DFT results

[DFT-r2SCAN] MgZnMo2O8 in C2/m: magnetization M = 0.00 μB/atom
[DFT-r2SCAN] alpha-NaN3: atomic volume = 14.0 Å³/atom
[DFT-r2SCAN] NiBeSi in Pnma, spin-unpolarized: atomic volume = 10.1 Å³/atom
[a calculation of effective masses (r2SCAN on HSE06+D3's structure, without spin-orbit coupling)] InAlTe2 in R3m: minimum eigenvalue of the hole effective-mass tensor = 0.12 m_e, hole effective mass in the heaviest direction = 0.96 m_e, energy separation to the next band at the valence band maximum = 0.82 eV, closest approach in energy of the next band to the lowest conduction band in the vicinity of the CBM = 0.95 eV, closest approach in energy of the top valence band to the next lower band around the VBM = 0.73 eV, larger of the average electron and hole effective masses in r2SCAN = 0.30 m_e
[r2SCAN+rVV10] Na2BaSbH in P4/mmm: formation enthalpy = -0.68 eV per atom
[DFT-r2SCAN] YTh2C in P-3m1: formation enthalpy = -0.17 eV per atom
[r2SCAN+rVV10] MgBr2 in Pnma: atomic volume = 26.1 Å³/atom
[DFT-r2SCAN] LaB2C6 in Pmmm: magnetization M = 0.00 μB/atom
[r2SCAN+rVV10] Th3N4 in R-3m: density ρ = 10.60 g/cm3, energy relative to the most stable decomposition products = -227 meV per atom, cohesive energy = 7.36 eV per atom; vs experiment: density = 10.55 g/cm³ (hexagonal, X-ray)
[DFT-r2SCAN] antiperovskite Sc3PbB: atomic volume = 20.4 Å³/atom; vs experiment: volume = 19.75 Å³/atom (diffraction)
[DFT-HSE06] PdTl6O2 in P-31m: density ρ = 10.31 g/cm3, energy relative to the most stable decomposition products = 169 meV per atom
[DFT-PBE] Y5Ru2 in C2/c: density ρ = 5.87 g/cm3, energy relative to the most stable decomposition products = -7 meV per atom, cohesive energy = 5.25 eV per atom, density of states at the Fermi level = 0.82 per eV per atom